- WB4 in P63/mmc: MS2 C33 1029 GPa, C44 74.0 GPa, C66 219 GPa
- B1 HoN: revPBE V/N 14.7 Å^3/atom [experiment: volume 14.44 Å³/atom (diffraction)]
- α-LaC2: MACE-MPA-0 (a learned potential that was trained on PBE), at its own relaxed structure and not DFT's E_f -0.17 eV/atom [experiment: formation enthalpy -17 kcal/mol (298 K)]
- Na2Ti2As2O in I4/mmm: revPBE+D3 (remark: in its own antiferromagnetic order) total magnetic moment per atom 0.00 μB per atom
- spinel Ni3S4: r2SCAN0 V/N 16.2 Å^3/atom [experiment: volume 16.05 Å³/atom (diffraction)]
- chalcostibite CuSbS2: r²SCAN cohesive energy (Ec) 3.39 eV/atom
- yttrium nickel germanide YNiGe3 in Cmmm, orthorhombic: r²SCAN length of lattice vector a 4.079 Å, b-axis lattice constant 21.490 Å, c 4.084 Å [experiment: a = 4.06, b = 21.529, c = 4.063 Å (SmNiGe3-type orthorhombic, powder XRD, on the paper's own axes)]
- hcp Zn: PBE+D3 (remark: the same as without the splitting, since it has no polar mode) maximum phonon frequency at Γ with the non-analytical term correction 171 1/cm
- CeAl2 in Fd-3m: SCAN total magnetic moment per atom 0.44 μB per atom
- InSb2Se4Br in C2/m, monoclinic: r2SCAN0 theoretical electronic band gap 2.44 eV [experiment: band gap 1.35 eV (UV-vis diffuse reflectance)]
- iron chromium oxide FeCr2O4 in Fd-3m, cubic: PBE+D3 (remark: D3 may have made this false) V/N 10.3 Å^3/atom [experiment: volume 10.50 Å³/atom (diffraction)]
- intermetallic La3Ni in Pnma, orthorhombic: PET-OMATPES (a learned potential that was trained on r2SCAN), at its own relaxed structure and not DFT's V/N 30.2 Å^3/atom